First-principles data

## Ba$_3$HfZr$_2$O$_9$ (space group #65), +1.5% equibiaxial strain in (001)
HSE06@PBE results
computed E$_{gap}$: 5.0 eV

## cubic perovskite CaSnO3 (space group Pm-3m), at 10 GPa
DFT-PBEsol results
computed E$_{gap}$: 2.4 eV
experiment: CaSnO3 (orthorhombic perovskite) at ambient pressure: band gap 4.4 eV

## In$_5$P$_4$As (space group #160), +2.25% shear deformation between [0001] and [1$\bar{1}$00]
DFT-HSE06 results
computed E$_{gap}$: 1.0 eV

## Sr2PbTiO6 (space group P4mm), +4.5% shear strain between [110] and [001]
DFT-HSE06 results
computed E$_{gap}$: 1.9 eV

## rock-salt TiN (space group Fm-3m), +1.5% shear strain between [001] and [110]
DFT-PBE results
computed E$_{gap}$: 0.0 eV
experiment: unstrained TiN (rock-salt (B1), Fm-3m): band gap 0 eV (a metal, no gap)

## As$_2$Sb$_2$SeTe$_5$ (space group #6), +0.5% equibiaxial strain in (001)
HSE06@PBE results
remark: doubtful: the k-points may have missed a band edge, or a crossing of bands
computed E$_{gap}$: 0.3 eV

## Ga$_2$AlN$_3$ (space group #156), P3m1 configuration, 17% heteroatomic pairs
SCAN results
computed E$_{gap}$: 2.9 eV
experiment: Ga2AlN3 (alloy, P63mc): band gap 4.09 eV (film, photoluminescence peak)

## Sn$_3$GeSi$_2$N$_8$ (space group #6)
PBE0@PBE results
computed E$_{gap}$: 3.2 eV